{"compound": "cubic ordered Mg0.75Hg0.25Te", "space_group": "P-43m, No. 215", "system": "Hg-site Ga (Ga_Hg), 1-in-4 replacement", "method": "r²SCAN+D4", "ΔE_sub [eV]": 0.48}
{"compound": "alpha-nickel(II) molybdate", "system": "Ni-site Fe (Fe_Ni) (site 2 of 2), 1-in-4 replacement", "method": "HSE06", "remark": "doubtful", "calculated largest Eg near the Fermi energy [eV]": 1.740, "experimental value": "undoped NiMoO4 (monoclinic alpha-NiMoO4, C2/m): band gap 2.35 eV (powder, UV-Vis absorption)"}
{"compound": "VPtSe3Te", "space_group": "Pm", "method": "r²SCAN+D3(BJ)", "D(E) averaged from about 0.2 eV below to about 0.2 eV above EF [states/eV per atom]": 0.125, "degree of spin polarisation around EF [%]": 16.58, "maximum site-projected spin moment [Bohr magnetons]": 1.304}
{"compound": "orthorhombic Mo2Ru5W", "space_group": "Fmm2, No. 42", "method": "HISS", "cell volume per atom [Å3/atom]": 14.0}
{"compound": "tetragonal Cd3Se4Sn(100) surface", "space_group": "I-42m, No. 121", "system": "15.6 Å thin film", "method": "HSE06", "E_surf [J/m^2]": 0.56}
{"compound": "hexagonal Ba2Br3I3Pb", "space_group": "P-62m, No. 189", "method": "r2SCAN", "elastic tensor component C33 [GPa]": 38.73, "elastic tensor component C44 [GPa]": 17.63, "max. Γ phonon freq. (computed cell) [cm-1]": 126.2, "Poisson's ratio (Hill)": 0.301, "polycrystalline longitudinal sound velocity [km s⁻¹]": 2.939, "transverse wave speed cT in a polycrystalline solid [km s⁻¹]": 1.569}
{"compound": "hexagonal GeMn3", "space_group": "P63/mmc, No. 194", "system": "Ge-site Sb (Sb_Ge), 1-in-6 replacement", "method": "HSE06", "D(E) averaged from about 0.4 eV below to about 0.4 eV above EF [states/eV per atom]": 0.505, "degree of spin polarisation around EF [%]": -53.41, "total spin magnetic moment of the cell [Bohr magnetons]": 75.46, "maximum site-projected spin moment [Bohr magnetons]": 4.289}
{"compound": "tetragonal Ag3Zr4(100) surface", "space_group": "I4/mmm, No. 139", "system": "5.0 Å thin film", "method": "HSE06", "remark": "doubtful: it includes the strain energy of another functional's geometry", "E_surf [J/m^2]": 1.74}
{"compound": "trigonal BaO8P2Sc", "space_group": "P-3m1, No. 164", "system": "neutral H interstitial (H_i), 36-atom supercell, referenced to the pure elements", "method": "OFR2", "remark": "doubtful: it includes the strain energy of another functional's geometry", "E_form [eV]": -2.45}
{"compound": "monoclinic Nb5PdSe8", "space_group": "Pm, No. 6", "system": "dopants on mutually distant sites", "method": "r2SCAN", "D(E) averaged from about 0.4 eV below to about 0.4 eV above EF [states/eV per atom]": 0.395, "pair interaction energy (negative = attractive) [eV]": 0.089}
{"compound": "monoclinic SbSe2", "space_group": "C2/m, No. 12", "system": "atomically thin sheet, 4L", "method": "r²SCAN+D3(BJ)", "cleavage energy [J/m^2]": 0.42}
{"compound": "tetragonal SnZr2(110) surface", "space_group": "I4/mmm, No. 139", "system": "13.1 Å thin film", "method": "r2SCAN", "mean NN distance [angstrom]": 3.031, "separation of the film's two opposite outermost atomic planes [angstrom]": 11.20, "minimum nearest-neighbour distance [angstrom]": 3.001}
{"compound": "trigonal AsHg2K2Sb(11-20) surface", "space_group": "P3m1, No. 156", "system": "4.7 Å thin film", "method": "HSE06", "calculated band gap Eg [eV]": 1.52}
{"compound": "trigonal germanium(IV) selenide", "space_group": "P3121, No. 152", "method": "r2SCAN", "cell volume per atom [Å3/atom]": 27.4}
{"compound": "trigonal FGaS", "space_group": "P3m1, No. 156", "method": "PBEsol+D3+SOC", "calculated band gap Eg [eV]": 3.10}
{"compound": "Ta3V2Ni", "space_group": "Cmmm", "method": "PET-OMat-S (machine-learned potential)", "ΔEf [eV per atom]": -0.05}
{"compound": "zinc-blende aluminium nitride", "system": "Al-site Zn (Zn_Al), 1-in-27 replacement", "method": "LDA", "total spin magnetic moment of the cell [Bohr magnetons]": 1, "maximum site-projected spin moment [Bohr magnetons]": 0.169}
{"compound": "fluorite-type PtSn2", "system": "Pt-site vanadium, 1-in-8 replacement", "method": "LDA", "D(E) averaged from about 0.4 eV below to about 0.4 eV above EF [states/eV per atom]": 0.405, "degree of spin polarisation around EF [%]": 7.61, "total spin magnetic moment of the cell [Bohr magnetons]": 1.836, "maximum site-projected spin moment [Bohr magnetons]": 1.383}
{"compound": "ordered SnS1.5Se0.5", "system": "Se-site I (I_Se) in a sheet, 1-in-6 replacement", "method": "r2SCAN", "calculated largest Eg near the Fermi energy [eV]": 1.486, "calculated HOMO-LUMO gap [eV]": 0.000}
{"compound": "monoclinic Cu7Ni3(100) surface", "space_group": "C2/m, No. 12", "system": "12.4 Å thin film", "method": "r2SCAN", "workfunction [eV]": 4.34}
{"compound": "orthorhombic Cu10InLa", "space_group": "Pmmm, No. 47", "system": "Cu-site Pd (Pd_Cu) (site 3 of 5), 1-in-20 replacement", "method": "PBEsol", "ΔE_sub [eV]": -0.67}
{"compound": "AuCrTe2", "space_group": "R-3m", "system": "(10-10) surface, 3.4 Å film", "method": "PBEsol", "net magnetic moment μ [μ_B/atom]": 0.79}
{"compound": "Zr2Mo3Ir", "space_group": "P63/mmc", "method": "PET-OMAD-S (machine-learned potential)", "elastic tensor component C44 [GPa]": 52.14, "max. Γ phonon freq. (computed cell) [cm-1]": 301.4, "Poisson's ratio (Hill)": 0.356, "polycrystalline longitudinal sound velocity [km s⁻¹]": 5.119, "transverse wave speed cT in a polycrystalline solid [km s⁻¹]": 2.419, "Debye temperature from elastic constants [K]": 313.2}
{"compound": "orthorhombic Cu2PdSn", "space_group": "Pmn21, No. 31", "method": "PBEsol", "D(E) averaged from about 0.4 eV below to about 0.4 eV above EF [states/eV per atom]": 0.353}